r2SCAN50 predicts that MgPb2S2Se (space group I4/mmm) (at 4 GPa) has a computed band gap Eg of 3.40 eV.
Measurements on BiInO3 (Pna21) find a volume of 13.99 Å³/atom (diffraction). r2SCANh+SOC predicts that BiInO3 (space group Cm) has a V/N of 16.1 Å³ per atom.
SCAN gives Ga2Al2P3As (space group R3m) a computed band gap Eg of 1.69 eV.
PBEsol predicts that Hf2ZrSeS5 (space group Cm) has a bulk modulus K of 48 GPa.
r2SCAN gives trigonal CaInVF₆ (space group P312, no. 149) a lowest Γ-point phonon frequency excluding acoustic modes (imaginary reported as negative) of 48.34 cm⁻¹.
r2SCAN gives tetragonal Al₃As₂Sb (space group I4̄m2, no. 119) (-1.5% biaxial strain in the (001) plane) a strain perpendicular to the (001) plane of 1.421 %.
PBEsol gives HfZr2As4 (space group I-42d) a bulk modulus K of 128 GPa.
PET-MAD-S 1.6 (machine-learned potential) predicts that orthorhombic GaTaO₄ (space group Cmmm, no. 65) (+1% uniaxial strain along [100]) has a V/N of 10.9 Å³ per atom.
LDA gives orthorhombic InGaPSb (space group P222₁, no. 17) a V/N of 26.1 Å³ per atom.
PBEsol gives Sc2PBi (space group P63/mmc) (+1% biaxial strain in the (11-20) plane) a V/N of 21.7 Å³ per atom.
r2SCAN predicts that trigonal Cs₂BaMnBr₆ (space group P3̄m1, no. 164) (on the lattice of Cs2SrMnBr6) has a largest local spin magnetic moment μ_spin of 4.613 μ_B.
PET-MAD-S 1.6 (machine-learned potential) predicts that PtRh2 (space group I4/mmm) has a V/N of 14.3 Å³ per atom.
LDA gives trigonal BaCaCu₂Si₂ (space group P3̄m1, no. 164) a near-Fermi-level density of states (DOS, window half-width ≈ 0.2 eV) of 0.685 states/eV per atom.
r2SCAN predicts that TiSi (space group Cmcm) has a V/N of 14.8 Å³ per atom.
PBEsol gives cubic NiZnTe (space group F4̄3m, no. 216) a computed band gap Eg of 0.00 eV.
PBEsol predicts that tetragonal MgNi₂Al (space group P4/mmm, no. 123) has an elastic modulus C13 of 109.7 GPa, an elastic modulus C33 of 137.5 GPa, an elastic modulus C44 of 99.23 GPa, a polycrystalline Poisson's ratio ν (Hill average) of 0.308, a speed of sound (longitudinal, polycrystalline) of 5.928 km s⁻¹ and a transverse sound velocity vt of the polycrystalline aggregate of 3.119 km s⁻¹.
As measured, In2S3 (R-3c) has a volume of 21.83 Å³/atom (diffraction). HSE06 gives orthorhombic In₂S₃ (space group Pbcn, no. 60) a V/N of 21.4 Å³ per atom.
PBEsol predicts that monoclinic Ba₄Hg₂BiAsSb₂ (space group Pm, no. 6) (remark: without LO-TO splitting) has a top zone-centre optical mode of 156 cm⁻¹.
DD-r2SCANH predicts that K3F2Br (space group Immm) (+1.5% uniaxial strain along [100]) has a computed band gap Eg of 8.44 eV.
rev-vdW-DF2 gives orthorhombic LuMoN₃ (space group Ama2, no. 40) a computed direct gap Eg,dir of 1.463 eV.
SG4 predicts that monoclinic Sr₃Ca₃GeO₈ (space group C2/m, no. 12) (-3% biaxial strain in the (001) plane) has a computed band gap Eg of 1.99 eV.
PBEsol predicts that cubic Ca₃AlO (space group Pm3̄m, no. 221) (+1% uniaxial strain along [110]) (remark: doubtful: the k-mesh, or the interpolation on it, may be too coarse) has a strain energy Es of 0.618 meV/atom and a σ_uniaxial (tensile > 0) of 0.893 GPa.
PET-MAD-S 1.6+D3(BJ) (machine-learned potential) predicts that trigonal TeAsF (space group P3m1, no. 156) (remark: doubtful: it relaxed to a cell whose proportions differ from the given one's by over 8%) has an arithmetic mean of the Voigt and Reuss shear moduli of 20.88 GPa, a Young's modulus (Voigt–Reuss–Hill average) of 54.34 GPa, an elastic modulus C11 of 103.5 GPa, an elastic modulus C12 of 49.18 GPa, an elastic modulus C13 of 31.36 GPa and an elastic modulus C33 of 40.10 GPa.
r2SCAN gives orthorhombic AgCNS (space group Pnnm, no. 58) a lowest Γ-point phonon frequency excluding acoustic modes (imaginary reported as negative) of 10.64 cm⁻¹.
PET-OMat-S (machine-learned potential) predicts that tetragonal ZrRu₂N₃ (space group P4/mmm, no. 123) (remark: without LO-TO splitting) has a top zone-centre optical mode of 538 cm⁻¹.
PBEsol gives tetragonal MnRh₂Al₃ (space group P4/mmm, no. 123) (+2% biaxial strain in the (110) plane) (remark: without LO-TO splitting) a top zone-centre optical mode of 394 cm⁻¹.
SG4 gives orthorhombic PdCd (space group Pnma, no. 62) a near-Fermi-level density of states (DOS, window half-width ≈ 0.2 eV) of 0.398 states/eV per atom.
HSE12s gives monoclinic CaMg₃Se₄ (space group Cm, no. 8) a computed band gap Eg of 3.55 eV.
HSE06 gives RbB2NbO6 (space group R-3) (on the lattice of KB2NbO6) a computed band gap Eg of 4.14 eV.
PBEsol predicts that B2 CoAl (space group Pm3̄m, no. 221) (+2.4% shear strain between [110] and [001]) has a near-Fermi-level density of states (DOS, window half-width ≈ 0.2 eV) of 0.483 states/eV per atom, a Fermi velocity averaged over the Fermi surface of 3.083 10⁵ m/s, a strain energy Es of 3.111 meV/atom and a shear stress of 3.684 GPa.
TASK predicts that hexagonal Zn₂SSe (space group P6₃mc, no. 186) has a computed band gap Eg of 3.10 eV.
PET-OMat-S (machine-learned potential) predicts that B3As2Sb (space group Imm2) has a V/N of 15.4 Å³ per atom.